zircon-type TmVO$_{4}$, free carriers (electrons); r2SCAN + spin-orbit coupling; maximum S²σ/τ at 300 K: 4.5 ×10¹⁰ W/(m K² s); maximum S²σ/τ at 600 K: 12 ×10¹⁰ W/(m K² s); maximum S²σ/τ at 900 K: 20 ×10¹⁰ W/(m K² s)
beta-MoB2 (R-3m); DFT (r2SCAN); mean α$_{L}$ (100 K): 1.3 ppm/°C; mean α$_{L}$ (200 K): 3.3 ppm/°C; mean α$_{L}$ (300 K): 4.8 ppm/°C; mean α$_{L}$ (400 K): 5.7 ppm/°C; mean α$_{L}$ (500 K): 6.2 ppm/°C; mean α$_{L}$ (700 K): 6.8 ppm/°C [experiment: linear thermal expansion coefficient 6.8 10⁻⁶/K (powder, along c, 300 K, high-temperature X-ray diffraction)]
Sr3P2 (I-42d); r2SCAN+rVV10; constant-volume specific heat (Cv, 298 K): 0.366 J/g·K
LuY$_{7}$O$_{12}$ (I2$_{1}$2$_{1}$2$_{1}$), at 300 K; DFT (r2SCAN); frequency below which phonons contribute 50% of κ$_{L}$: 53 1/cm; frequency below which phonons contribute 90% of κ$_{L}$: 111 1/cm
NiSnTeO$_{6}$ (P-31c), at 600 K; r2SCAN+U; phonon frequency at 50% of cumulative κ$_{lat}$ (grain size 100 nm): 102 1/cm; phonon frequency at 90% of cumulative κ$_{lat}$ (grain size 100 nm): 236 1/cm
Sr$_{2}$ZnN$_{2}$ (I4/mmm), free carriers (electrons); HSE06 + spin-orbit coupling; Seebeck coefficient at 600 K and a carrier concentration of 1e+18 cm⁻³: -511 uV/K; Seebeck coefficient at 600 K and a carrier concentration of 1e+19 cm⁻³: -320 uV/K; Seebeck coefficient at 600 K and a carrier concentration of 1e+20 cm⁻³: -184 uV/K; Seebeck coefficient at 600 K and a carrier concentration of 1e+21 cm⁻³: -135 uV/K
CrN (P6$_{3}$/mmc); DFT (r2SCAN); u$_{rms}$ of Cr along c at 298 K: 0.049 angstrom; Cr RMS displacement ⊥ c at 298 K: 0.051 angstrom; u$_{rms}$ of N along c at 298 K: 0.057 angstrom; N RMS displacement ⊥ c at 298 K: 0.056 angstrom
Sr$_{3}$Fe$_{2}$O$_{5}$ (Immm); r2SCAN+U; highest phonon frequency ω$_{max}$: 644 1/cm; highest LO phonon frequency at Γ: 632 1/cm; first moment of the normalized phonon density of states: 260 1/cm; θ$_{D}$ (from mean phonon frequency): 499 K; largest frequency gap in the phonon band structure: 0 1/cm; ZPE: 48.4 meV atom⁻¹
Ba$_{2}$Ta$_{15}$O$_{32}$ (R-3); DFT (r2SCAN); single-axis rms displacement u$_{rms}$ (Ba, 0 K): 0.044 angstrom; single-axis rms displacement u$_{rms}$ (Ta, 0 K): 0.027 angstrom; single-axis rms displacement u$_{rms}$ (O, 0 K): 0.054 angstrom
CaY$_{2}$O$_{4}$ (Fd-3m), at 300 K; DFT (r2SCAN); median phonon mean free path for heat conduction: 130 nm; median group velocity v$_{g}$ of the heat carriers: 3.5 km s⁻¹; κ-weighted median phonon relaxation time: 34 ps
In$_{2}$Se$_{2}$S (I4$_{1}$md); r2SCAN+rVV10; averaged In self-IFC: 153 N/m; averaged Se self-IFC: 120 N/m; averaged S self-IFC: 112 N/m
CuBr2 (C2/m), at 300 K; r2SCAN+rVV10; a-axis lattice thermal conductivity: 0.98 W/(m·K); lattice thermal conductivity κ$_{l}$ in the b direction: 7.1 W/(m·K); LTC along the c-axis: 0.56 W/(m·K)
Ba$_{3}$Y$_{4}$O$_{9}$ (R32), Ba 3d level, reference: barium, in space group 229; DFT (r2SCAN); binding energy relative to the valence band maximum: 778.38 eV; ΔBE: -2.12 eV; initial-state contribution to the binding energy shift: -3.90 eV; final-state part of the XPS binding energy shift: 1.78 eV
Cu$_{3}$NbTe$_{2}$S$_{2}$ (Cmm2); DFT (r2SCAN); high-frequency dielectric constant ε$_{∞}$: 7.67; ε$_{0}$ − ε$_{∞}$: 0.31; optical refractive index: 2.77; birefringence: 0.216; reflectance in the transparent region below the gap: 0.220; electronic polarizability: 30.9 Å³ per formula unit
Ca2TiMoO6 (P-1); r2SCAN+U; vibrational contribution to the free energy at 50 K: 64 meV atom⁻¹; vibrational contribution to the free energy at 100 K: 63 meV atom⁻¹; vibrational contribution to the free energy at 200 K: 55 meV atom⁻¹; vibrational contribution to the free energy at 298 K: 39 meV atom⁻¹; vibrational contribution to the free energy at 600 K: -46 meV atom⁻¹; vibrational contribution to the free energy at 1000 K: -214 meV atom⁻¹
KNdPdO$_{3}$ (C2/m); DFT (r2SCAN); static dielectric constant ε$_{0}$: 12.9
La2MgHfO6 (P21/c), at 300 K; DFT (r2SCAN); cubic-to-harmonic force ratio in percent at classical thermal displacements: 14; percentage contribution of four-phonon processes to the scattering of heat-carrying phonons: 6; percentage of lattice thermal conductivity from wave-like tunnelling: 11
LaAs$_{3}$O$_{9}$ (C222$_{1}$); DFT (r2SCAN); dominant Raman mode frequency: 974 1/cm; area percentage of the strongest Raman peak: 22; absolute Raman scattering efficiency of the strongest line: 150 ×10⁻⁹ per cm per sr; Raman scattering efficiency integrated over the whole spectrum: 690 ×10⁻⁹ per cm per sr; ⟨ε$_{∞}$⟩: 3.00
Y$_{2}$Mo$_{4}$O$_{15}$ (P2$_{1}$/c), holes in the valence band; HSE06 + spin-orbit coupling (remark: The holes are so heavy that they may hop rather than move in bands, which the calculation assumes); Seebeck coefficient at 300 K and a carrier concentration of 1e+18 cm⁻³: 734 uV/K; Seebeck coefficient at 300 K and a carrier concentration of 1e+19 cm⁻³: 536 uV/K; Seebeck coefficient at 300 K and a carrier concentration of 1e+20 cm⁻³: 337 uV/K; Seebeck coefficient at 300 K and a carrier concentration of 1e+21 cm⁻³: 140 uV/K
Y3Ge6N11 (P4bm); hybrid DFT (HSE06); high-frequency dielectric constant ε$_{∞}$: 5.04; optical refractive index: 2.24; birefringence: 0.006; reflectance in the transparent region below the gap: 0.147; electronic polarizability: 36.8 Å³ per formula unit
MgBeS2 (I-42d); DFT (r2SCAN); Be–S nearest-neighbor distance: 2.13 angstrom; Mg–S nearest-neighbor distance: 2.44 angstrom
Zn$_{2}$MnTa$_{2}$O$_{8}$ (C2/c), at 600 K; r2SCAN+U; cubic-to-harmonic force ratio in percent at classical thermal displacements: 22; percentage contribution of four-phonon processes to the scattering of heat-carrying phonons: 13; percentage of lattice thermal conductivity from wave-like tunnelling: 31
matlockite-type NdOCl, free carriers (electrons); r2SCAN + spin-orbit coupling; maximum PF/τ at 300 K with a Seebeck coefficient of at least 100 μV/K in magnitude: 3.1 ×10¹⁰ W/(m K² s); maximum PF/τ at 600 K with a Seebeck coefficient of at least 100 μV/K in magnitude: 8.8 ×10¹⁰ W/(m K² s)
Zr$_{3}$Zn$_{3}$C (Fd-3m); DFT (r2SCAN); free-carrier plasma frequency: 1.8 eV; Fermi velocity v$_{F}$ (rms): 0.15 ×10⁶ m/s; spin-summed density of states at the Fermi energy: 0.87 per eV per atom; electron-phonon coupling strength: 0.66; transport EPC parameter: 0.70; median phonon energy weighted by α_tr²F(ω)/ω: 19 meV